First-principles data

When NaInSe2 (R-3m) is calculated with MS2, the heat of formation is -0.84 eV atom⁻¹.
When hexagonal YAlO3 is calculated with HSE06+D3, the cell parameter a is 3.424 angstrom and the unit cell dimension c is 11.276 angstrom. In experiments on it, a = 3.678, c = 10.52 Å (hexagonal).
When orthorhombic NdGaO3 is calculated with revPBE, the P-wave velocity is 5.92 km s⁻¹, the transverse sound velocity v_t is 3.20 km s⁻¹ and the Debye temperature is 459 K. When it is measured, the Debye temperature is 514.2 K (77 K, from elastic constants, ultrasonic elastic constants).
We ran revTPSS on Nb2CAs MAX phase and found that its P-wave velocity is 6.98 km s⁻¹, its transverse sound velocity v_t is 4.02 km s⁻¹ and its Debye temperature is 544 K. Experiment gives Nb2CAs (P63/mmc) a Debye temperature of 520 K (211 MAX phase, calorimetric).
We ran LDA on L12 ScRh3 and found that its mean atomic volume is 14.1 Å³ per atom. In experiments on it, the volume is 14.81 Å³/atom (diffraction).
When CuFeS2 (I-42d) is calculated with RPBE, the spin moment per Fe atom is 3.10 μB. Measurements on it find an ordered moment of 3.85 μB (for Fe).
When CeB6 (Pm-3m) is calculated with PBE0, the heat of formation is -0.59 eV atom⁻¹. In the lab, it shows a formation enthalpy of -351.46 kJ/mol (298 K).
We ran rev-vdW-DF2 on A15 V3Sn (Pm-3n) and found that its heat of formation is -0.07 eV atom⁻¹. In experiments on it, the formation enthalpy is -66.9 kJ/mol (cubic, 298 K).
We ran B3LYP on ilmenite FeTiO3 (R-3) (remark: in its own antiferromagnetic order) and found that its net magnetization is 0.00 Bohr magnetons per atom.
When OsGe2 (C2/m) is calculated with PET-OMATPES (a learned potential that was trained on r2SCAN), at its own relaxed structure and not DFT's, the heat of formation is -0.07 eV atom⁻¹.
When stephanite (Ag5SbS4) (using the r²SCAN-relaxed structure) is calculated with LC-ωPBE, the calculated minimum direct band gap is 6.20 eV. Measurements on it find a band gap of 1.62 eV (stephanite, powder, diffuse reflectance spectroscopy).
When TaCl3 (C2/m) is calculated with vdW-DF-cx, the cell parameter a is 6.116 angstrom, the length of lattice vector b is 9.765 angstrom, the unit cell dimension c is 6.437 angstrom and the β angle is 106.16 degrees.
We ran HSE06+D3 on SnGeS3 (P21/c) and found that its calculated band gap E_g is 2.09 eV. When SnGeS3 (P21/c) is measured, the band gap is 2.23 eV.
When danburite (CaSi2B2O8) is calculated with r2SCAN+D3, the cell parameter a is 7.995 angstrom, the length of lattice vector b is 7.715 angstrom and the unit cell dimension c is 8.747 angstrom. In experiments on it, a = 8.037, b = 7.722, c = 8.757 Å (298 K, diffraction, on the paper's own axes).
We ran vdW-DF-cx on livingstonite (HgSb4S8) and found that its mean atomic volume is 23.3 Å³ per atom. Experiment gives it a volume of 24.06 Å³/atom (diffraction).
When wolframite NiWO4 is calculated with HSEsol, the mean atomic volume is 10.4 Å³ per atom. In the lab, it shows a volume of 10.65 Å³/atom (diffraction).
We ran PBE on orthorhombic ZnGeN2 and found that its mean atomic volume is 11.7 Å³ per atom. As measured, ZnGeN2 (Pna21) has a volume of 11.40 Å³/atom (diffraction).
We ran HSEsol on BaTi4O9 (Pmmn) and found that its clamped-ion dielectric permittivity ε(∞) is 4.77.
We ran HSEsol on RuO2 (Pa-3) and found that its heat of formation is -1.04 eV atom⁻¹. Experimentally, RuO2 (P42/mnm) has a formation enthalpy of -72.8 kcal/mol (298 K).
We ran PBE on natisite-type Li2TiGeO5 and found that its cell parameter a is 6.653 angstrom and its unit cell dimension c is 4.537 angstrom. In the lab, it shows a = 6.611, c = 4.437 Å (X-ray powder diffraction).
We ran r2SCAN+D4 on α-BeH2 and found that its heat of formation is -0.11 eV atom⁻¹. In experiments on BeH2 (phase not stated), the formation enthalpy is -4.6 kcal/mol (298.15 K).
We ran revPBE on Ce7Ni3 (P6_3mc) and found that its elastic tensor component C33 is 71.0 GPa, its elastic tensor component C44 is 16.7 GPa and its elastic tensor component C66 is 16.5 GPa.
When double perovskite Ba2ZnWO6 is calculated with B3LYP (remark: of the electrons alone, at long wavelengths), the optical refractive index is 2.07 and the Δn is 0.000.
When KZn4(BO3)3 (P2/c) is calculated with r²SCAN, the cell parameter a is 6.886 angstrom, the length of lattice vector b is 4.994 angstrom, the unit cell dimension c is 12.548 angstrom and the β angle is 93.02 degrees.
When Ba2NiWO6 (Fm-3m) is calculated with LAK, the heat of formation is -2.69 eV atom⁻¹.
We ran PET-OMATPES (a learned potential that was trained on r2SCAN), at its own relaxed structure and not DFT's on B1 MnO and found that its mean atomic volume is 11.0 Å³ per atom. As measured, it has a volume of 10.99 Å³/atom (diffraction).
When filled skutterudite CeFe4P12 is calculated with PBE+D3, the mean atomic volume is 13.4 Å³ per atom.
When chrysoberyl (BeAl2O4) is calculated with rev-vdW-DF2, the heat of formation is -3.15 eV atom⁻¹. Experiment gives it a formation enthalpy of -2300.8 kJ/mol (chrysoberyl, 298.15 K).
When Ba3Bi2TeO9 (P-3c1) (on the r2SCAN structure) is calculated with G0W0 from HSE06, the calculated minimum direct band gap is 4.03 eV.
We ran BLYP on Ni2NbSn (Fm-3m) and found that its cell parameter a is 6.298 angstrom. Measurements on it find a = 6.16 Å (experimental value quoted from Boff 1996).
When inverse Heusler Fe2CoSi (F-43m) is calculated with PBE0 (remark: in its own antiferromagnetic order), the net magnetization is 0.00 Bohr magnetons per atom. As measured, it has a saturation moment per atom of 1.3 μB (polycrystal, 1.8 K, SQUID magnetometry).
We ran r2SCAN0 on Re2O7 (P2_12_12_1) and found that its calculated minimum direct band gap is 5.41 eV.